First-principles data

- Sr3Al3N5 [P-1]: r2SCAN density 4.27 g/cm³, energy above competing phases -3 meV/atom, cohesive energy 4.94 eV/atom
- MgPd2Sn2 [Pmmn]: r2SCAN bulk modulus 99 GPa
- ZrTiC<sub>2</sub> [R-3m, #166]: r2SCAN volume 11.6 Å³/atom
- ZnGa<sub>2</sub>GeN<sub>4</sub> [I-42m, #121]: HSE06 calculated least direct gap 3.00 eV, calculated band gap with spin-orbit coupling 3.00 eV, density 6.10 g/cm³, energy above competing phases 9 meV/atom; vs lab value: ZnGa2GeN4 (alloy, P63mc): band gap 3.02 eV
- ZnMnSi<sub>2</sub>O<sub>6</sub> [C2/c, #15]: HSE06, on the structure from r2SCAN electronic permittivity 2.93
- Pd3Te4 [R-3m]: Ziman's formula (on r2SCAN's electron-phonon coupling, with PBEsol's spin-orbit correction) rise of the phonon-limited resistivity with temperature at 300 K in r2SCAN, with any correction for spin-orbit coupling 0.345 % per K
- CaAu2S2 [I41/amd]: HSE06 calculated band gap 2.19 eV
- BiCuPdS<sub>3</sub> [P2<sub>1</sub>2<sub>1</sub>2<sub>1</sub>, #19], (001)-oriented surface: r2SCAN surface energy 0.32 J/m2
- Li2SnSe3 [Cc]: r2SCAN+rVV10 energy above competing phases -3 meV/atom, cohesive energy 3.41 eV/atom
- ilmenite NaBiO<sub>3</sub>: r2SCAN+rVV10 formation energy -1.32 eV/atom
- ZrNF [P21/c]: r2SCAN+rVV10 bulk modulus 169 GPa
- AuPb<sub>2</sub>Sn [I-42m, #121], (001)-oriented surface: r2SCAN+rVV10 surface energy 0.56 J/m2
- LiBiPd<sub>2</sub>O<sub>4</sub> [P4/nmm, #129]: HSE06 calculated least direct gap 2.25 eV, density 7.78 g/cm³, energy above competing phases -46 meV/atom
- AlGe3C3N [Pm], (010) surface: r2SCAN surface energy 2.49 J/m2
- CuNiMnO<sub>4</sub> [P4<sub>3</sub>22, #95]: r2SCAN+U largest atomic moment 2.66 μB, magnetisation 0.66 T, lead of parallel spins over the best other order 4 meV per magnetic atom
- Na<sub>2</sub>CuFeO<sub>4</sub> [P2/m, #10]: r2SCAN+U formation energy -1.46 eV/atom
- ScNbNi<sub>2</sub>Sn<sub>2</sub> [I-42d, #122]: r2SCAN+rVV10 formation energy -0.61 eV/atom
- CaGdAlO4 [I4mm]: r2SCAN volume 11.4 Å³/atom
- Y2ZrN3 [P-3m1]: r2SCAN phonon-limited resistivity at 300 K along the best direction in r2SCAN, with any correction for spin-orbit coupling 17.89 μΩ cm
- Cs4BaV6O18 [R3c]: r2SCAN+U with the gap of HSE06, with independent particles film's extinction coefficient k at 365 nm 0.00, film's refractive index n at 365 nm 1.99
- NaAu<sub>4</sub>In<sub>2</sub> [I4/mmm, #139]: r2SCAN logarithmic mean energy of the phonons that couple 4.1 meV, London penetration depth without defects in r2SCAN 44 nm, coherence length without defects in r2SCAN 448 nm, spread of the superconducting gap over the Fermi surface in r2SCAN 39 %, product of λ and the phonons' mean square energy in r2SCAN 39 meV²
- KLiS [P6<sub>3</sub>/mmc, #194]: HSE06 calculated band gap 3.84 eV
- PaCF [R-3m, #166]: r2SCAN volume 14.7 Å³/atom
- MgZnS<sub>2</sub> [Pmn2<sub>1</sub>, #31]: r2SCAN+rVV10 shear modulus 26 GPa, Young's modulus 70 GPa
- PdBi [P6<sub>3</sub>/mmc, #194]: r2SCAN formation energy -0.30 eV/atom
- RbAgHfSe<sub>3</sub> [Cmcm, #63], (010)-oriented surface: r2SCAN+rVV10 ionization energy 1.92 eV
- Sc<sub>4</sub>Bi<sub>3</sub>Te [Cmmm, #65]: r2SCAN density 7.26 g/cm³, energy above competing phases 17 meV/atom, cohesive energy 4.12 eV/atom, states at Fermi level 0.32 per eV per atom
- Cd<sub>2</sub>Sn<sub>2</sub>AsP<sub>3</sub> [C2, #5]: DD-r2SCANH with spin-orbit coupling excess of the least direct gap over the band gap by DD-r2SCANH 0.00 eV
- Cu<sub>4</sub>Mg<sub>2</sub>V<sub>6</sub>O<sub>21</sub> [P1, #1]: r2SCAN+U with independent particles and r2SCAN+U's gap spread of the onset of absorption between polarisations 0.08 eV, electronic permittivity by independent particles 4.72, absorption coefficient at 589 nm 0.02 per μm, limiting solar efficiency of a film 50 nm thick 5.4 %
- Mg2Hg2OF6 [Fd-3m]: r2SCAN shear modulus 39 GPa, Young's modulus 105 GPa
- WMnO₄ [P2/c]: Boltzmann equation in r2SCAN+U share of the lattice thermal conductivity that is tunnelling between modes at 300 K by the Boltzmann equation in r2SCAN+U 5.42 %, mean width of the phonons, as a share of their frequency, at 300 K by the Boltzmann equation in r2SCAN+U 1.92 %
- Cu<sub>6</sub>Ag [Immm, #71], (017)-oriented surface: r2SCAN surface energy 1.43 J/m2